Calculated properties

DFT-PBE run on D022 MoNi3 finished: rigidity modulus = 95 GPa, Young's modulus = 251 GPa
r2SCAN+rVV10 run on cubic Cs3Sb [Fm-3m] finished: rigidity modulus = 6 GPa, Young's modulus = 15 GPa
DFT-r2SCAN run on Cu2 Fe1 Se4 Si1 [I-42m, No. 121] finished: largest atomic magnetic moment = 3.29 μ_B, μ0M = 0.00 T
PBEsol+DMFT at 600 K with a fixed double counting, paramagnetic run on Ac1 Ni4 Pb1 [Cmmm, No. 65], double counting: fixed, kelvin: 600 finished: energy gap from paramagnetic DMFT = 0.0 eV, effective mass enhancement from dynamical mean-field theory = 1.4, Sommerfeld constant per formula unit calculated within DMFT = 15.8 mJ/(mol K²), maximum single-axis long-lived local moment of the paramagnetic phase from DMFT = 0.1 μ_B, max. local √⟨m_z²⟩ (DMFT) = 1.01 μ_B
DFT-PBE run on Tl2ThCl6 [P21/c] finished: formation energy per atom = -1.8 eV/atom
DFT-r2SCAN run on Ni3 Pd1 Ti4 [Amm2, No. 38] finished: density = 7.10 g/cm^3, energy relative to the most stable decomposition products = 53 meV/atom, cohesive energy = 4.99 eV/atom, density of states at the Fermi level = 0.91 per eV per atom
DFT-HSE06 run on Ag1 Al1 S2 [P3m1, No. 156] finished: volume = 18 Å³ per atom [expt.: volume 18.14 Å³/atom (diffraction)]
DFT-HSE06 run on CsSr2Nb3O10 [P4/mmm] finished: calculated min. direct gap = 3.35 eV
r2SCAN+U run on MnFe2O4 [R3m] finished: largest atomic magnetic moment = 4.12 μ_B, μ0M = 0.75 T, lowest energy among non-FM spin configurations, referenced to FM = -222 meV per magnetic atom [expt.: MnFe2O4 (Fd-3m): saturation magnetisation 0.515 T (298 K); MnFe2O4 (spinel, Fd-3m): ordered moment 4.6 μB (for Mn, 4.2 K, tetrahedral A-site average, about 81% Mn, rest Fe, neutron diffraction)]
DFT-r2SCAN run on Co9 H1 [P6_3mc, No. 186] finished: formation energy per atom = 0.0 eV/atom
DFT-r2SCAN run on BeCN2 [R-3c] finished: net magnetic moment μ = 0.0 μB/atom
DFT-PBE run on Cl1 Cs1 [Cmmm, No. 65] finished: volume = 77 Å³ per atom [expt.: Cl1 Cs1 (Pm-3m): volume 34.84 Å³/atom (diffraction)]
DD-r2SCANH with spin-orbit coupling run on B1 S3 Y1 [Pna2_1, No. 33] finished: Eg^dir − Eg (DD-r2SCANH) = 0.08 eV
DFT-r2SCAN run on KMnCl3 [P4/mbm] finished: volume = 25 Å³ per atom
DFT-r2SCAN run on Ba1 O3 Pt1 [Pnma, No. 62] finished: density = 8.16 g/cm^3, cohesive energy = 4.99 eV/atom
DFT-HSE06 run on Au2 P1 Rb1 S4 [I222, No. 23] finished: calculated band-gap energy = 2.3 eV
DFT-r2SCAN run on Cr4 Cu1 Fe1 S8 [F-43m, No. 216] finished: density = 3.99 g/cm^3, energy relative to the most stable decomposition products = -31 meV/atom, cohesive energy = 4.24 eV/atom
r2SCAN+rVV10 run on NaCl-type CsI finished: formation energy per atom = -1.8 eV/atom [expt.: CsI (B2, Pm-3m): formation enthalpy -346.6 kJ/mol (298.15 K)]
DFT-HSE06 run on LiOH·2H2O [P1] finished: calculated min. direct gap = 6.97 eV
DFT-HSE06 run on LiInSn [P63mc] finished: calculated band-gap energy = 0.0 eV
DFT-r2SCAN run on Al1 Cs1 H2 [Cmcm, No. 63] finished: net magnetic moment μ = 0.0 μB/atom
DFT-r2SCAN run on TaMnBe [Imma] finished: volume = 13 Å³ per atom
DFT-r2SCAN run on I3 Pb1 Rb1 [Pnma, No. 62] finished: volume = 44 Å³ per atom
DFT-r2SCAN run on CsHg2AlF6 [Imma] finished: volume = 17 Å³ per atom
r2SCAN+rVV10 run on PaUO5 [Ima2] finished: average discharge voltage to a 0.05 V cutoff vs. Li metal = 0.44 V, specific capacity Q for Li at potentials ≥ 0.05 V = 488 mAh/g, volume expansion on discharge to 0.05 V vs. Li metal = 66 %
DFT-r2SCAN run on CaYbHf2O6 [P21/m] finished: density = 8.71 g/cm^3, energy relative to the most stable decomposition products = 0 meV/atom, cohesive energy = 7.02 eV/atom
DFT-HSE06 run on Bi1 K1 O6 Pt2 [C2/m, No. 12] finished: calculated band-gap energy = 1.6 eV
DFT-HSE06 run on B1 Co1 O3 [R-3c, No. 167] finished: calculated band-gap energy = 3.3 eV
r2SCAN+U run on Cl6 Cs2 Hg1 Mn1 [Fm-3m, No. 225] finished: volume = 28 Å³ per atom
DFT-r2SCAN run on CaLaAu2Pb2 [P-4m2] finished: net magnetic moment μ = 0.0 μB/atom
DFT-HSE06 run on La1 Se2 Tl1 [R-3m, No. 166] finished: net magnetic moment μ = 0.0 μB/atom
r2SCAN+rVV10 run on Th(PO4)Cl [P21/c] finished: net magnetic moment μ = 0.0 μB/atom